Crystal	Space group	Case	measured	Functional	Remark	Result
triclinic Cu3V2O8 (copper vanadium oxide)	P-1, #2	(001) face	-	DFT-r2SCAN	-	surface energy 0.59 J/m²
Fe2Co3Ge	P-3m1	-	-	DFT-r2SCAN	-	calculated band gap 0.00 eV
hexagonal LiIr3 intermetallic	P6_3/mmc, #194	ISPIN = 1	LiIr3 (Imm2): volume = 13.57 Å³/atom (diffraction)	DFT-r2SCAN	-	volume 13.4 Å³ per atom
orthorhombic LiV2O5 (lithium vanadium oxide)	Pmn2_1, #31	-	-	r2SCAN+U	-	net magnetic moment 0.00 μB per atom
hexagonal Cs3IO	P6_3/mmc, #194	-	-	r2SCAN+rVV10	-	bulk modulus 13 GPa
Mo3Ir	Pm-3n	-	-	DFT-r2SCAN	-	volume 15.3 Å³ per atom
delafossite CuInO2	-	-	-	the relaxation of a second structure type (r2SCAN)	-	calculated functional's gap in the chalcopyrite form 0.00 eV
tetragonal MgCdTe2 (magnesium cadmium telluride)	P-4m2, #115	-	-	DFT-r2SCAN	-	bulk modulus 39 GPa
orthorhombic PrCo2In intermetallic	Pmma, #51	double counting: fixed, bands: pbesol, kelvin: 600	-	PBEsol+DMFT at 600 K with a fixed double counting, paramagnetic	4f levels left out; 4f moments left out	paramagnet's gap by DMFT 0.0 eV; mass enhancement by DMFT 1.88; electronic heat capacity coefficient γ by DMFT, per formula unit 34.2 mJ/(mol K²); paramagnet's largest lasting local moment along one axis by DMFT 0.68 μB; largest instantaneous local moment along one axis by DMFT 1.566 μB
monoclinic K2Sn2S5 (potassium tin sulfide)	C2/c, #15	-	-	r2SCAN+rVV10	-	shear modulus 17 GPa; Young's modulus 43 GPa
orthorhombic S3SrTe	Pna2_1, #33	-	-	DFT-r2SCAN	-	formation energy -0.99 eV per atom
orthorhombic TaPt3 intermetallic	Pmmn, #59	(021) face	-	DFT-r2SCAN	-	surface energy 2.21 J/m²